First-principles data

crystal	space group	case	method	remark	ω_max(Γ) [cm-1]	measured
La2Rh4NiPdB2	I4/mmm	-	r²SCAN	without LO-TO splitting	576	-
InGa4AlSb6 (indium gallium aluminum antimonide)	P3m1, no. 156	-	GGA-PBEsol	without LO-TO splitting	317	-
MgHgS2	P3m1	-	GGA-PBEsol	without LO-TO splitting	351	-
IrN2	P21/c	-0.75% uniaxial strain along [100]	B3LYP+SOC	without LO-TO splitting	917	-
Ti-Ni-Al compound TiNiAl2	Cmcm, no. 63	-	PET-OMAD-S (machine-learned potential)	without LO-TO splitting	405	-
Li-Ag-Cu compound Li5AgCu4	Cmmm, no. 65	uniaxial [100] strain of -1.5%	r²SCAN	without LO-TO splitting	451	-
Ba-Ca-Au compound Ba3CaAu	Pm-3m, no. 221	-	MACE-MPA-0 (machine-learned potential)	without LO-TO splitting	96	-
AuInO2 (gold indium oxide)	R-3m, no. 166	-	SevenNet-0 (machine-learned potential)	without LO-TO splitting	585	-
Sr-Mg-Pt-Pb compound SrMg2PtPb	I4mm, no. 107	-	r²SCAN	without LO-TO splitting	258	-
L10 AlTi	-	-	r²SCAN	without LO-TO splitting	315	-
β-Cu2HgI4	I-42m	-1.5% uniaxial strain along [001]	MACE-MPA-0+D3(BJ) (machine-learned potential)	without LO-TO splitting	137	-
LaPO4	I41/a	-	HSE	without LO-TO splitting	1027	LaPO4 (P21/c): highest zone-centre phonon 1092 cm⁻¹ (powder, 295 K, infrared absorption)
Ti2FeB6	R-3m	-	PET-OMat-S (machine-learned potential)	without LO-TO splitting	922	-
PbCl4 (lead chloride)	I-42m, no. 121	under 4.5 GPa	sX-LDA	without LO-TO splitting	372	-
Y2ScInN4 (yttrium scandium indium nitride)	Pmmm, no. 47	-	vdW-DF3-opt2	without LO-TO splitting	588	-
Ta-Co compound Ta2Co	I4/mcm, no. 140	biaxial ε∥ = -2%, (110) plane	HSE	without LO-TO splitting	354	-